- BS2 (P21/c), Te substituting for S (site 2 of 4), 6.25% Te: HISS+SOC theoretical widest gap near the Fermi level 3.266 eV, theoretical gap between filled and empty levels 3.266 eV
- rhombohedral FeLa₂NaO₆ (No. 148): r²SCANh theoretical widest gap near the Fermi level 2.460 eV, theoretical gap between filled and empty levels 2.460 eV, largest spin moment on one atom 2.663 μB
- monoclinic Zn₃Cd₃Mg₂S₈ (No. 6): DD-RSH-CAM theoretical widest gap near the Fermi level 3.506 eV, theoretical gap between filled and empty levels 3.506 eV
- monoclinic Zn₃CdS₂Se₂ (No. 6): HSE06 theoretical widest gap near the Fermi level 2.403 eV, theoretical gap between filled and empty levels 2.403 eV
- 1T-SnSe2 (P-3m1): HSE06+D3 theoretical widest gap near the Fermi level 1.449 eV, theoretical gap between filled and empty levels 1.449 eV [experimental value: band gap 1.0 eV (CdI2 type (C6), indirect)]
- ZnSnSb2 (I-42d), Si substituting for Sn, 1 in 8: HSE06 theoretical widest gap near the Fermi level 0.518 eV, theoretical gap between filled and empty levels 0.518 eV [experimental value: undoped ZnSnSb2 (I-42d): band gap 0.4 eV]
- Bi2Sb2STe5, neutral Te vacancy (site 3 of 5) in a sheet, 20-atom cell: HSE06@PBE theoretical widest gap near the Fermi level 0.680 eV, theoretical gap between filled and empty levels 0.680 eV
- cubic boron arsenide (No. 216), Ga substituting for B (Ga(B)), on 1 of 16 sublattice sites: GFN1-xTB (tight binding) theoretical widest gap near the Fermi level 0.974 eV, theoretical gap between filled and empty levels 0.974 eV [experimental value: undoped BAs (zincblende, F-43m): band gap 1.82 eV]
- rhombohedral PtSSe (No. 166), Rh substituting for Pt (Rh(Pt)), on 1 of 8 sublattice sites: HSE06+D3(BJ) theoretical widest gap near the Fermi level 0.354 eV, theoretical gap between filled and empty levels 0.000 eV
- tetragonal indium arsenide (No. 136), neutral In-site vacancy (V(In)), calculated in a cell of 32 atoms: r2SCAN theoretical widest gap near the Fermi level 0.328 eV, theoretical gap between filled and empty levels 0.000 eV [experimental value: undoped InAs (F-43m): band gap 0.36 eV]
- ZrPbO4 (C2/c), S substituting for O, 1 in 16: LDA theoretical widest gap near the Fermi level 1.313 eV, theoretical gap between filled and empty levels 1.313 eV
- orthorhombic NbLaMg₂N₄ (No. 31), S substituting for N (S(N)) (site 3 of 3), on 1 of 16 sublattice sites: DD-RSH-CAM theoretical widest gap near the Fermi level 1.877 eV, theoretical gap between filled and empty levels 1.351 eV, net spin moment of the cell 1 μB, largest spin moment on one atom 0.259 μB
- fergusonite lanthanum niobate (No. 15), Ru substituting for Nb (Ru(Nb)), on 1 of 4 sublattice sites: HSE06 (remark: doubtful) theoretical widest gap near the Fermi level 1.854 eV [experimental value: undoped LaNbO4 (monoclinic fergusonite, C2/c): band gap 4.35 eV (powder, UV-vis diffuse reflectance)]
- Pb6SeTe5 (Pmmm), neutral Te vacancy (site 3 of 3), 24-atom cell: PBEsol (remark: doubtful) theoretical widest gap near the Fermi level 0.226 eV
- TiSi3O8 (P3), S substituting for O (site 3 of 4), 1 in 24: PBEsol theoretical widest gap near the Fermi level 3.194 eV, theoretical gap between filled and empty levels 3.194 eV
- orthorhombic ZnMgSiO₄ (No. 26), neutral Zn on the Mg site (Zn(Mg)), calculated in a cell of 28 atoms: DD-r²SCANH theoretical widest gap near the Fermi level 6.800 eV, theoretical gap between filled and empty levels 6.800 eV
- thortveitite-type yttrium disilicate, Ca substituting for Y (Ca(Y)), on 1 of 6 sublattice sites: mTASK theoretical widest gap near the Fermi level 7.433 eV, theoretical gap between filled and empty levels 0.155 eV
- delafossite CuLaO₂ (No. 166): SCAN+rVV10 theoretical widest gap near the Fermi level 2.744 eV, theoretical gap between filled and empty levels 2.744 eV
- monoclinic Zn₂Cd₂MgO₅ (No. 8), Ga substituting for Zn (Ga(Zn)) (site 2 of 2), on 1 of 6 sublattice sites: HSE06 theoretical widest gap near the Fermi level 1.774 eV, theoretical gap between filled and empty levels 0.000 eV
- monoclinic TlRbS₅ (No. 8), neutral Tl-site vacancy (V(Tl)), calculated in a cell of 28 atoms: DD-RSH-CAM theoretical widest gap near the Fermi level 1.787 eV, theoretical gap between filled and empty levels 1.712 eV, net spin moment of the cell 1 μB, largest spin moment on one atom 0.186 μB
- Mg2AgInSe4 (I-42m): HSE06 theoretical widest gap near the Fermi level 2.230 eV, theoretical gap between filled and empty levels 2.230 eV
- ramsdellite TiO2 (Pnma), Na substituting for Ti, 1 in 8: PBEsol (remark: doubtful) theoretical widest gap near the Fermi level 1.216 eV [experimental value: undoped TiO2 (phase not stated): band gap 3.1 eV (298 K)]
- tetragonal AlGa₄CuTe₈ (No. 111), Si substituting for Ga (Si(Ga)), on 1 of 8 sublattice sites: HSE06 theoretical widest gap near the Fermi level 0.657 eV, theoretical gap between filled and empty levels 0.000 eV
- tetragonal ZnCdSiGeAs₄ (No. 82): optB86b-vdW theoretical widest gap near the Fermi level 0.438 eV, theoretical gap between filled and empty levels 0.438 eV
- rhombohedral InK₂CsCl₆ (No. 146), Sr substituting for K (Sr(K)) (site 2 of 2), on 1 of 6 sublattice sites: HSE06 theoretical widest gap near the Fermi level 2.741 eV, theoretical gap between filled and empty levels 1.345 eV, net spin moment of the cell 1 μB, largest spin moment on one atom 0.362 μB
- WMoS3Se (P-3m1): HSE06+D3(BJ) theoretical widest gap near the Fermi level 1.128 eV, theoretical gap between filled and empty levels 1.128 eV
- SrZnO2 (R-3m), P substituting for O, 1 in 14: EV93 theoretical widest gap near the Fermi level 1.899 eV, theoretical gap between filled and empty levels 0.000 eV [experimental value: SrZnO2 (Pnma): band gap 3.95 eV (nanostructure, optical absorption edge)]
- triclinic Sb₆S₂Se₄Te₃ (No. 1), neutral Sb on the Se site (Sb(Se)) (site 1 of 4), calculated in a cell of 30 atoms: HSE06+D3(BJ) theoretical widest gap near the Fermi level 0.268 eV, theoretical gap between filled and empty levels 0.000 eV
- K7NbAs4 (Pmn21), Ca substituting for K (3-fold site), 1 in 14: HISS theoretical widest gap near the Fermi level 0.875 eV, theoretical gap between filled and empty levels 0.824 eV, net spin moment of the cell 1 μB, largest spin moment on one atom 0.079 μB [experimental value: undoped K7NbAs4 (Pmn21): band gap 1.8 eV]
- scheelite-type YVO4 (I41/a), Hf substituting for V, 1 in 4: HSE06 theoretical widest gap near the Fermi level 3.397 eV, theoretical gap between filled and empty levels 0.276 eV, net spin moment of the cell 1 μB, largest spin moment on one atom 0.353 μB [experimental value: undoped YVO4 (I41/amd): optical gap 4.0 eV (approximate absorption edge)]
- trigonal Pb₆S₃Se₂Te (No. 164), neutral Te on the Se site (Te(Se)), calculated in a cell of 36 atoms: PBEsol theoretical widest gap near the Fermi level 0.235 eV, theoretical gap between filled and empty levels 0.235 eV
- monoclinic zirconia (No. 14): DD-PBE0 theoretical widest gap near the Fermi level 5.643 eV, theoretical gap between filled and empty levels 5.643 eV [experimental value: band gap 5.5 eV]